* Cu4Ti3 in I4/mmm: PET-OMat-S (machine-learned potential) mean atomic volume 14.0 Å³/atom [measured: volume 13.86 Å³/atom (diffraction)]
* B1 zinc(II) sulfide: r2SCAN+D3(BJ) mean atomic volume 15.9 Å³/atom [measured: ZnS (10-layer polytype, P63mc): volume 19.76 Å³/atom (diffraction)]
* Au4Hf in I4/mmm: AM05 mean atomic volume 17.5 Å³/atom
* S2Sc2Se in R-3m: vdW-DF3-opt2 mean atomic volume 22.1 Å³/atom
* BaO6RhTa in P312: SCAN+rVV10 mean atomic volume 15.2 Å³/atom
* Ga2O7Si2 in C2/m: SCAN mean atomic volume 10.3 Å³/atom
* Se10Sn3V2 in P-3m1: rVV10 mean atomic volume 24.7 Å³/atom
* Ga2NZn in Cmcm: r2SCAN mean atomic volume 13.4 Å³/atom
* ZrSi2 in Cmcm, +0.75% uniaxial strain along [100]: MACE-MPA-0 (machine-learned potential) mean atomic volume 16.8 Å³/atom [measured: unstrained ZrSi2 (Cmcm): volume 16.71 Å³/atom (diffraction)]
* MgCd6ZnS8 in P-42m, at 2 GPa: r2SCAN mean atomic volume 23.6 Å³/atom
* Fe3GaN in Cmcm: PBEsol mean atomic volume 10.2 Å³/atom
* AsPTe2S4 in P1: PBEsol mean atomic volume 28.1 Å³/atom
* Bi7SbTe12 in Pm: rev-vdW-DF2 mean atomic volume 34.5 Å³/atom
* MgOPb3 in Pm-3m: HSE06 mean atomic volume 24.9 Å³/atom
* Al4SiSnTe2 in I-4, (001)-plane biaxial strain: +1%: PET-OMAD-S+D3(BJ) (machine-learned potential) mean atomic volume 27.3 Å³/atom
* BaCu2Ni in R-3m: PET-OMat-S (machine-learned potential) mean atomic volume 21.1 Å³/atom